Formula, Symmetry, Case, observed, Method, Remark, Result
Cd-Ti-Mo compound CdTi2Mo, P4/mmm, -, -, PET-MAD-S 1.6 (machine-learned potential), -, average volume per atom 17.2 A^3/atom
ZnNbVO6 (zinc niobium vanadium oxide), Cm, +2% uniaxial strain along [100], -, HSE06, -, calculated direct band gap 4.080 eV; strain energy E_s 1.924 meV/atom; tension-positive uniaxial stress 2.511 GPa
Fr5BrClI3, P1, P1 order with 40% unlike pairs, -, r2SCAN, -, formation energy -1.92 eV per atom
In4PbGe3Te4, Pm, "+2.25% biaxial strain in the (001) plane, other dimensions held", -, PET-OMat-S+D3(BJ) (machine-learned potential), -, strain energy E_s 7.811 meV/atom; mean biaxial stress (tension positive) 1.607 GPa
Ni5Si (nickel silicide), Cmmm, +0.8% biaxial strain in the (001) plane, -, PBEsol, -, magnetization M 0.11 Bohr magnetons per atom
Pb2SnC2, Imm2, -, -, rev-vdW-DF2, -, density of states within about 0.2 eV of the Fermi energy 0.391 states/eV per atom
PbMg4S3Se2, Imm2, -, -, PBEsol, -, effective mass of electrons 1.09 m0
U-Mn compound UMn2, Cmcm, -, UMn2 (Fd-3m): volume = 15.31 Å³/atom (diffraction), PET-OMat-S (machine-learned potential), doubtful: it relaxed to a cell whose proportions differ from the given one's by over 8%, average volume per atom 14.2 A^3/atom
Ba3SrZn3F14 (barium strontium zinc fluoride), P31m, -, -, TM, doubtful: it includes the strain energy of another functional's geometry, formation energy -3.32 eV per atom
Ga8Se5S3, P3m1, -1% biaxial strain in the (0001) plane, -, rev-vdW-DF2, -, strain energy E_s 1.991 meV/atom; mean biaxial stress (tension positive) -1.212 GPa
In3Te2 (indium telluride), R-3m, -, -, WC, -, density of states within about 0.2 eV of the Fermi energy 0.356 states/eV per atom
La2V2C3 (lanthanum vanadium carbide), C2/m, -, -, SevenNet-l3i5 (machine-learned potential), -, lowest q = 0 optical phonon frequency ν_opt (minus sign if imaginary) 86.30 cm^-1
C10H8BrN3O2, P21/m, -, -, TASK, -, calculated direct band gap 2.867 eV
Al-Fe-Ir-Rh compound Al4Fe2IrRh, P4/mmm, -, -, PET-OMat-S (machine-learned potential), -, average volume per atom 12.7 A^3/atom
cubic perovskite PbSnO3, Pm-3m, -, -, r²SCAN+rVV10, -, median optical transition energy 6.452 eV
BaSnHf2O6 (barium tin hafnium oxide), Fm-3m, -, -, LDA, -, orientationally averaged effective hole mass (harmonic average) 0.829 m0
Na2CaSiSe4, I-42m, -, -, PBEsol, -, average high-frequency dielectric constant 5.158; isotropically averaged refractive index n(λ → ∞) 2.271; extraordinary minus ordinary refractive index 0.072
La3YAu4Si4 (lanthanum yttrium gold silicide), C2/m, -, -, BEEF-vdW, -, average volume per atom 23.0 A^3/atom
Ru-Ag-Cu compound RuAg4Cu5, P3m1, -, -, MS-PBEl, doubtful: it includes the strain energy of another functional's geometry, formation energy 0.19 eV per atom
BaSrZrTaO6, P42/mmc, -, -, SevenNet-0 (machine-learned potential), -, bulk modulus K 154 GPa
Ta-Cu compound TaCu2, Fd-3m, -0.8% biaxial strain in the (110) plane, -, MACE-MPA-0 (machine-learned potential), -, strain energy E_s 1.409 meV/atom; mean biaxial stress (tension positive) -2.102 GPa
Sr2CaCoS6 (strontium calcium cobalt sulfide), P21/c, -, -, r²SCAN+rVV10, -, calculated bandgap energy 0.31 eV
W-Co-Ru compound WCoRu3, Cm, "+1% uniaxial strain along [001], other dimensions held", -, vdW-DF, -, density of states within about 0.2 eV of the Fermi energy 1.024 states/eV per atom
Sr-Ni-Au compound Sr2NiAu, P63/mmc, -, -, optB86b-vdW, -, density of states within about 0.2 eV of the Fermi energy 0.765 states/eV per atom
NaO2Cl, Cmcm, -, -, LDA, -, orientationally averaged effective hole mass (harmonic average) 1.433 m0
Sc3RhGaAl2SnGe, Ima2, -, -, r2SCAN, -, average volume per atom 18.3 A^3/atom
SnSi4O9, C2, -, -, evGW0@r²SCAN, -, calculated direct band gap 5.661 eV
NaHgPbSb (sodium mercury lead antimonide), F-43m, -, -, PBEsol, -, calculated bandgap energy 0.00 eV
La3CuTiS7 (lanthanum copper titanium sulfide), P63, -, -, SevenNet-0 (machine-learned potential), -, formation energy -1.77 eV per atom
V3S2Se4, P3m1, -, -, LDA, doubtful: it includes the strain energy of another functional's geometry, formation energy -0.80 eV per atom
ZnPbTe2, P4/mmm, -, -, SG4, -, lowest q = 0 optical phonon frequency ν_opt (minus sign if imaginary) -68.47 cm^-1
Mn-Fe-Co compound Mn3FeCo4, Pmmm, -, -, PET-OMat-S (machine-learned potential), -, bulk modulus K 156 GPa